Calculated properties

We ran PBEsol+D3(BJ) on ordered Cd$_{0.25}$Zn$_{0.75}$Te$_{0.25}$S$_{0.75}$ (Amm2, No. 38) (remark: doubtful: it includes the strain energy of another functional's geometry) and found that its mixing enthalpy with respect to Amm2 CdZn$_{3}$S$_{4}$ and Amm2 CdZn$_{3}$Te$_{4}$ is 84.34 meV per atom.
We ran DFT (PBEsol) on GaAl$_{2}$P$_{3}$ (P6$_{3}$mc, No. 186) and found that its mean atomic volume is 20.4 Å³/atom.
We ran DFT (PBEsol) on SrSnO3 (Cmcm) (-0.8% uniaxial strain along [100]) and found that its E$_{strain}$ is 0.776 meV per atom and its uniaxial stress (tension positive) is -2.371 GPa.
When Na2Ga2SSe3 (R3m) is calculated with MACE-MPA-0 (machine-learned potential) (remark: doubtful: it includes the strain energy of another functional's geometry), the enthalpy of formation is -0.15 eV atom⁻¹.
We ran DFT (PBEsol) on KIrS$_{2}$ (P$\bar{3}$m1, No. 164) and found that its hole effective mass (harmonic mean over directions) is 0.905 m₀, its G$_{Hill}$ is 41.54 GPa, its Hill Young's modulus E$_{H}$ is 105.7 GPa, its C11 is 165.6 GPa and its C12 is 58.89 GPa.
When HfTa$_{2}$Ge$_{2}$Si$_{4}$ (C222, No. 21) is calculated with DFT (r2SCAN), the electrical resistivity at 300 K is 16.4 μΩ-cm.
We ran PBE0 on Ba3V2O8 (R-3m) and found that its calculated band gap is 6.16 eV. In the lab, Ba3V2O8 (R-3m) shows a band gap of 3.8 eV (powder, diffuse reflectance).
When Ti$_{4}$Pd$_{3}$PtGe$_{4}$ (P$\bar{4}$3m, No. 215) is calculated with DFT (PBEsol), the mean atomic volume is 17.1 Å³/atom.
When HfRuIrTl (F$\bar{4}$3m, No. 216) is calculated with mBEEF, the enthalpy of formation is -0.33 eV atom⁻¹.
When Be$_{2}$Cd$_{2}$HgS$_{5}$ (R3m, No. 160) is calculated with DFT (PBEsol) (remark: doubtful), the ε$_{∞}$ (isotropic average) is 6.982, the average lattice thermal conductivity at 300 K is 1.511 W/(m K), the phonon thermal conductivity perpendicular to the c-axis at 300 K is 2.063 W/(m K), the lattice thermal conductivity κ$_{L}$ along c at 300 K is 0.406 W/(m K), the mean phonon thermal conductivity κ$_{ph}$ at 300 K, excluding phonon-isotope scattering is 1.522 W/(m K) and the long-wavelength index of refraction (isotropic average) is 2.642.
When Sc2PS (P4/mmm) is calculated with LAK (remark: doubtful: it includes the strain energy of another functional's geometry), the mixing enthalpy with respect to Fm$\bar{3}$m ScS and Fm$\bar{3}$m ScP is -59.31 meV per atom.
We ran DFT (r2SCAN) on TiAg2Sb (P4/mmm) (on the lattice of TiCu2Sb) and found that its mean nearest-neighbour distance is 2.760 Å and its Ag-site bond length averaged over the 12 nearest neighbours is 2.788 Å.
We ran r2SCAN+rVV10 on Mo$_{3}$S$_{5}$Te (P31m, No. 157) (in the Hf$_{3}$S$_{5}$Te lattice) (remark: doubtful: a control may not isolate what it is meant to, or may not be quite as described) and found that its calculated band gap is 0.00 eV.
When CrRh$_{2}$Pt (C2/m, No. 12) is calculated with SevenNet-0 (machine-learned potential), the mean atomic volume is 14.2 Å³/atom.
We ran rVV10 on Sn$_{3}$S$_{2}$Se$_{4}$ (P3m1, No. 156) (uniaxial strain ε = -1% along [0001]) and found that its lowest optical-branch frequency at the BZ center (negative for an imaginary mode) is 22.44 cm⁻¹.
We ran hybrid DFT (HSE06) on BaLi$_{2}$SiTe$_{3}$Se (Cm, No. 8) and found that its mean atomic volume is 30.0 Å³/atom.